Crystal  Space group  Case  Functional  Result  expt.
Ru3Cu4Al3  Pm  -  revTPSS  density of states within about 0.2 eV of the Fermi level 0.527 states/eV per atom  -
Cu2TeBr2  Pmmm  -  LDA  lowest optical phonon at the zone centre (negative if imaginary) -40.52 cm⁻¹  -
MgZn2O3  P3m1  -  GW (G0W0@PBE)  calculated band gap 2.5 eV  MgZn2O3 (alloy, P63mc): band gap 3.99 eV (film, optical transmission)
Sn3Se4S2  -  sheet, +2% uniaxial strain in its plane, at right angles to a shortest lattice vector  r2SCAN  hole mass (harmonic mean over directions) 0.463 m_e; energy relative to the unstrained cell 3.191 meV/atom; uniaxial stress, positive in tension 1.231 N/m  -
MgInGaSnN4  Pm  -  PBEsol  volume 14 Å³ per atom  -
LaNi3B4O12  R32  -  LDA  density of states within about 0.4 eV of the Fermi level 0.311 states/eV per atom; spin polarisation near the Fermi level 72.17 %; largest spin moment on one atom 0.800 μB  -
InBPSb  R3m  P = 6 GPa  HSE06@PBE  calculated smallest direct gap 1.540 eV  -
HfNiGe2Si2  F222  -  PBE  lattice constant a 5.024 Å; lattice constant b 8.165 Å; lattice constant c 9.193 Å; density 7.726 g/cm³; mean distance to the nearest neighbour 2.685 Å; shortest distance from Ge to its first shell of neighbours 2.700 Å  -
K2InBiI6  Fm-3m  -  PBEsol  formation energy -1.0 eV per atom  -
YRh2Si2  I4/mmm  P = 6 GPa  WC  density of states within about 0.2 eV of the Fermi level 0.421 states/eV per atom  -
fluorite-type bismuth tetroxide  -  -  LDA  density of states at the Fermi level 0.703 states/eV per atom; mean Fermi velocity 2.819 10⁵ m/s  -
calcite-type GaBO3  R-3c  -  r2SCAN  formation energy -2.4 eV per atom  -
YScN2  P3m1  +1% (0001) biaxial strain  PET-MAD-S 1.6 (machine-learned potential)  volume 13 Å³ per atom  -
CoNi3SiV3  Pm  -  LDA  density of states within about 0.2 eV of the Fermi level 1.155 states/eV per atom; spin polarisation near the Fermi level 11.58 %; largest spin moment on one atom 0.395 μB  -
Ti2SiGeN4O2  P1  +1% biaxial strain parallel to (001), zero out-of-plane strain  PBEsol  energy relative to the unstrained cell 1.566 meV/atom; mean in-plane stress, positive in tension 2.221 GPa  -
Ru2NiCu3  P-3m1  -  PBE  net magnetic moment 0.1 μB per atom  -
ZnSnN2  P-6m2  -  vdW-DF  calculated band gap 0.0 eV  -
In2Al2As3P  Pm  -  r2SCAN  volume 25 Å³ per atom  -
ZrWO5  I4mm  -  PBEsol  lattice constant a 5.298 Å; lattice constant c 9.717 Å; density 4.323 g/cm³; mean distance to the nearest neighbour 1.871 Å; shortest distance from Zr to its first shell of neighbours 2.013 Å; longest distance from Zr to its first shell of neighbours 2.022 Å  -
LiH  Fm-3m  -  PBE+D3(BJ)  calculated smallest direct gap 2.895 eV  -
InGaN2  P-4m2  -  LAK  calculated smallest direct gap 0.824 eV  In0.5Ga0.5N (alloy, wurtzite, P63mc): band gap 1.75 eV (film, 295 K, optical absorption)
Ta2Si (ditantalum silicide)  I4/mcm  +1.5% (100) biaxial strain  PET-OMat-S (machine-learned potential)  volume 16 Å³ per atom  -
InCuH2O2  P-4m2  -  PBE+D3(BJ)  volume 11 Å³ per atom  -
InBr3 (indium(III) bromide)  P21/c  -  rev-vdW-DF2  volume 35 Å³ per atom  InBr3 (C2/m): volume 30.33 Å³/atom (diffraction)